DFT results

Calculations on InCl3 (C2/m) with MACE-MPA-0 (a learned potential that was trained on PBE), at its own relaxed structure and not DFT's yield a V/N of 32.2 Å^3/atom.
With revPBE, we obtain for HfAu3 (Pmmn, orthorhombic) a V/N of 18.7 Å^3/atom.
With optB86b-vdW, we obtain for ZnCr2Se4 (Fd-3m) a V/N of 20.8 Å^3/atom.
With optB88-vdW, we obtain for GdPdBi (F-43m, cubic) a V/N of 25.8 Å^3/atom.
With PBE+D3, we obtain for beta-GeS2 (P21/c) a V/N of 25.5 Å^3/atom. Experiment gives GeS2 (P21/c) a volume of 25.78 Å³/atom (diffraction).
Calculations on tetragonal scheelite bismuth vanadate with DFT (LDA) yield a V/N of 12.2 Å^3/atom. Experiment gives BiVO4 (Pbcn) a volume of 13.51 Å³/atom (diffraction).
With MS2, we obtain for Pt5Se4 (P2_1/c, monoclinic) a V/N of 18.3 Å^3/atom. Experiment gives it a volume of 18.35 Å³/atom (diffraction).
With rev-vdW-DF2, we obtain for orthorhombic perovskite barium zirconium sulfide a V/N of 24.8 Å^3/atom.
With AM05, we obtain for fcc palladium a V/N of 14.5 Å^3/atom. Experimentally, it has a volume of 14.75 Å³/atom (diffraction).
With r²SCAN0, we obtain for Hg3Se2Br2 (C2/m) a V/N of 30.1 Å^3/atom. Experiment gives Hg3Se2Br2 (C2/m) a volume of 28.79 Å³/atom (diffraction).
Calculations on LiCa3OsO6 (R-3c, rhombohedral) with rev-vdW-DF2 yield a V/N of 12.0 Å^3/atom. In the lab, it shows a volume of 12.17 Å³/atom (290 K, diffraction).
With MS2, we obtain for rubidium graphite (Fddd, orthorhombic) a V/N of 13.4 Å^3/atom.
Calculations on chrome carbide (Pnma, orthorhombic) with DFT (LDA) yield a V/N of 8.3 Å^3/atom. In the lab, Cr3C2 (Pnma) shows a volume of 8.98 Å³/atom (diffraction).
With revTPSS, we obtain for sodium hexatitanate (C2/m, monoclinic) a V/N of 12.3 Å^3/atom. In the lab, it shows a volume of 12.20 Å³/atom (diffraction).
With optB88-vdW, we obtain for LaTi2Al20 (Fd-3m, cubic) a V/N of 17.5 Å^3/atom. Experiment gives it a volume of 17.52 Å³/atom (298 K, diffraction).
Calculations on skutterudite EuOs4Sb12 with r²SCAN+rVV10 yield a V/N of 23.9 Å^3/atom.
Calculations on CaB6 (Pm-3m) with optB88-vdW yield a V/N of 10.1 Å^3/atom. In the lab, CaB6 (Pm-3m) shows a volume of 10.17 Å³/atom (diffraction).
Calculations on strontianite (SrCO3) (Pnma) with r²SCAN, at 300 K with vibrations yield a V/N of 13.2 Å^3/atom. As measured, it has a volume of 12.84 Å³/atom (diffraction).
With r²SCANh, we obtain for CoTa2O6 (P42/mnm) a V/N of 11.4 Å^3/atom. As measured, it has a volume of 11.43 Å³/atom (diffraction).
With MS2, we obtain for antifluorite Mg2Sn (Fm-3m) a V/N of 25.8 Å^3/atom. In the lab, it shows a volume of 25.80 Å³/atom (diffraction).
With r²SCANh, we obtain for inverse spinel copper ferrite (Imma, orthorhombic) a V/N of 10.4 Å^3/atom.
Calculations on YAl2 (Fd-3m) with revPBE yield a V/N of 20.7 Å^3/atom.
With vdW-DF-cx, we obtain for Sc5Pb3 (P63/mcm) a V/N of 23.6 Å^3/atom. As measured, Sc5Pb3 (P63/mcm) has a volume of 23.90 Å³/atom (diffraction).
With r²SCANh, we obtain for zircon-type cerium vanadate a V/N of 14.7 Å^3/atom. Experimentally, it has a volume of 14.73 Å³/atom (diffraction).
With optB86b-vdW, we obtain for rock-salt calcium selenide (Fm-3m, cubic) a V/N of 25.7 Å^3/atom.
Calculations on YNiSi3 (Cmmm, orthorhombic) with RPBE yield a V/N of 16.8 Å^3/atom. Experiment gives YNiSi3 (Amm2) a volume of 16.59 Å³/atom (diffraction).
With SCAN, we obtain for Be3Al2Si6O18 (P6/mcc) a V/N of 11.6 Å^3/atom. As measured, it has a volume of 11.63 Å³/atom (diffraction).
Calculations on Nowotny–Juza lithium zinc phosphide with revPBE+D3 yield a V/N of 14.5 Å^3/atom. Experiment gives it a volume of 16.08 Å³/atom (diffraction).
With BEEF-vdW, we obtain for orthorhombic lead chloride a V/N of 29.1 Å^3/atom. In experiments on it, the volume is 25.91 Å³/atom (diffraction).
Calculations on C15 ZrMo2 with DFT-PBEsol yield a V/N of 17.8 Å^3/atom. As measured, it has a volume of 18.20 Å³/atom (diffraction).
With r²SCAN+rVV10, we obtain for erbium chloride (C2/m, monoclinic) a V/N of 29.0 Å^3/atom.
Calculations on A15 Mo3Ga (Pm-3n) with DFT-PBEsol yield a V/N of 14.8 Å^3/atom. When it is measured, the volume is 15.06 Å³/atom (40 K, diffraction).